Cs2S (Fm-3m) by r²SCAN+rVV10 → magnetization M 0.00 μB per atom
LaS<sub>3</sub>Y (Pnma, no. 62), P<sub>S</sub> defect by the study of a defect (r²SCAN+rVV10, against HSE06's band edges) → defect formation energy at mid-gap under the most favorable growth conditions 1.23 eV
crystal of SnSe grown at anion share 1 and a temperature of 570 °C, with lithium doping of 10^19.62 per cm³ by HSE (33% exact exchange) defect energies in mass action → log10 hole carrier concentration (cm-3) 19.70, decimal logarithm of the compensation charge density in cm⁻³ 15.79, log₁₀ of the solute saturation concentration in cm⁻³ 19.41, chemical-potential supersaturation 0.0562 eV
NbC on nitride planes Al·Al·Al·Al·Al·Al·Al·Al·Al·Al·Al on GaN at −2.4% strain, In in channel plane 3 by PBE (remark: planes in order from the GaN) → sheet density 20.0 10¹²/cm², ⟨Φ<sub>B</sub>⟩ 2.13 eV, smallest buckling of any nitride plane 0.61 Å, depth of the 2DEG 5.98 Å, intersubband energy separation ΔE 1.16 eV
MgO<sub>6</sub>PbTe (P312, no. 149) by DFT-r2SCAN → magnetization M 0.00 μB per atom
In4As3P at −1% strain by DFT-PBEsol → energy above the parent binary compounds 4.3 meV per atom
ε-FeSi, (100) face by DFT-r2SCAN → surface energy γ 2.07 J/m²
AuPt<sub>6</sub>Sb (Fm-3m, no. 225) by the learned potential PET-MAD, at its own relaxed structure and not DFT's → equilibrium volume predicted by a machine-learned interatomic potential 16.24 A^3/atom, ML-potential energy of formation for structures optimised with the same potential -0.097 eV/atom, ΔE<sub>MLIP</sub> vs. competing phases (all phases MLIP-relaxed) 22 meV per atom
CdUO4 (Cmmm) by DFT-HSE06 → theoretical min. direct gap 3.92 eV
MgO: MgO with 2 B, 1 C and 1 O added, and 2 Mg removed, in charge state +1, structure 2100f3 by PBEsol → total energy change from the initial state -3.69 eV
SmNi2Si2 (I4/mmm) by DFT-r2SCAN → ΔH<sub>f</sub> -0.85 eV/atom
ordered Mg<sub>0.5</sub>Zn<sub>0.5</sub>O (I4<sub>1</sub>/amd, no. 141) by r²SCAN+rVV10 → cell volume per atom 9.4 A^3/atom
Au<sub>2</sub>InU (Fm-3m, no. 225) by DFT-r2SCAN → cell volume per atom 21.9 A^3/atom [measured: volume = 21.15 Å³/atom (diffraction)]
NaSiY (Cmcm, no. 63) by r²SCAN+rVV10 → theoretical E<sub>gap</sub> 0.00 eV
H<sub>3</sub>NiPr (Cmcm, no. 63) by DFT-r2SCAN → density 6.21 g/cc, energy above the lowest-energy combination of other phases 62 meV per atom, N(E<sub>F</sub>) 0.32 per eV per atom
Li11Rh7Pt4Ga22 (C2/m) by DFT-r2SCAN → cell volume per atom 13.8 A^3/atom